Benchmark for Sr2CuO2Cl2 (I4/mmm)

Lattice constant a
- calculated, DFT (PBE): 3.982 Å
- calculated, r2SCANh: 3.956 Å
- calculated, B3LYP: 3.996 Å
- calculated, r2SCAN0: 3.95 Å
- calculated, HSEsol: 3.923 Å
- calculated, HSE06+D3: 3.931 Å
- calculated, DFT (PBEsol): 3.924 Å
- calculated, r2SCAN+rVV10: 3.947 Å
- calculated, hybrid DFT (HSE06): 3.963 Å
- calculated, r2SCAN+D3: 3.947 Å
- calculated, PBE+D3: 3.958 Å
- calculated, DFT (r2SCAN): 3.959 Å
- calculated, DFT (LDA): 3.876 Å
- calculated, PBE0: 3.962 Å
- experiment: 3.972 Å (K2NiF4-type body-centred tetragonal, 300 K, neutron diffraction)
- experiment: 3.975 Å (diffraction)

Volume
- calculated, r2SCAN+D4: 17.47 Å³/atom
- calculated, DFT (LDA): 16.37 Å³/atom
- calculated, DFT (PBE): 18.36 Å³/atom
- calculated, r2SCANh: 17.6 Å³/atom
- calculated, r2SCAN0: 17.51 Å³/atom
- calculated, r2SCAN+rVV10: 17.33 Å³/atom
- calculated, DFT (PBEsol): 17.21 Å³/atom
- calculated, r2SCAN+U: 17.7 Å³/atom
- calculated, PBE0: 17.88 Å³/atom
- calculated, BLYP: 20 Å³/atom
- calculated, DFT (r2SCAN): 17.68 Å³/atom
- calculated, hybrid DFT (HSE06): 17.94 Å³/atom
- calculated, MACE-MPA-0 (machine-learned potential): 18.41 Å³/atom
- calculated, r2SCAN+D3: 17.32 Å³/atom
- experiment: 17.63 Å³/atom (diffraction)

Néel temperature
- calculated, DFT (r2SCAN): 197 K
- calculated, r2SCAN linear response, Monte Carlo: 202 K
- experiment: 257 K (K2NiF4 type, single crystal, neutron diffraction)
- experiment: 256 K (by neutron scattering)
- experiment: 251 K (K2NiF4 type, single crystal, neutron diffraction)
- experiment: 250 K (tetragonal, approximate)

Band gap
- calculated, PBE0: 3.50 eV
- calculated, r2SCANh: 2.02 eV
- calculated, hybrid DFT (HSE06): 2.74 eV
- calculated, rev-vdW-DF2: 0.00 eV
- calculated, HSE06+D3: 2.79 eV
- calculated, B3LYP: 2.55 eV
- calculated, r2SCAN+D4: 0.58 eV
- calculated, WC: 0.00 eV
- calculated, DFT (LDA): 0.00 eV
- calculated, DFT (PBE): 0.00 eV
- calculated, revPBE+D3: 0.00 eV
- calculated, DFT (PBEsol): 0.00 eV
- calculated, SCAN+rVV10: 0.00 eV
- calculated, DFT (r2SCAN): 0.58 eV
- experiment: 2.0 eV (optical gap, roughly, at the peak of the charge-transfer exciton, at an unstated temperature, from the optical absorption spectrum)

Lattice constant c
- calculated, BLYP: 17.39 Å
- calculated, DFT (r2SCAN): 15.79 Å
- calculated, hybrid DFT (HSE06): 15.99 Å
- calculated, r2SCAN0: 15.71 Å
- calculated, DFT (PBEsol): 15.59 Å
- calculated, PBE0: 15.95 Å
- calculated, PBE+D3: 15.61 Å
- calculated, DFT (PBE): 16.21 Å
- calculated, r2SCANh: 15.75 Å
- calculated, HSEsol: 15.53 Å
- calculated, revPBE+D3: 15.56 Å
- calculated, DFT (LDA): 15.25 Å
- calculated, r2SCAN+U: 15.72 Å
- calculated, r2SCAN+rVV10: 15.57 Å
- experiment: 15.613 Å (K2NiF4-type body-centred tetragonal, 300 K, neutron diffraction)
- experiment: 15.618 Å (diffraction)

Static dielectric constant
- calculated, PBE0: 9.93
- calculated, HSEsol: 9.64
- calculated, r2SCAN+D4, with HSE06's ε∞: 9.44
- calculated, r2SCAN+rVV10, with HSE06's ε∞: 9.24
- calculated, HSE06+D3: 9.33
- calculated, hybrid DFT (HSE06): 10
- calculated, r2SCAN+U, with HSE06's ε∞: 9.65
- calculated, r2SCAN+D3, with HSE06's ε∞: 9.31
- calculated, r2SCAN, with HSE06's ε∞: 9.59
- calculated, B3LYP: 10.6
- experiment: 8.3 (quoted experimental value)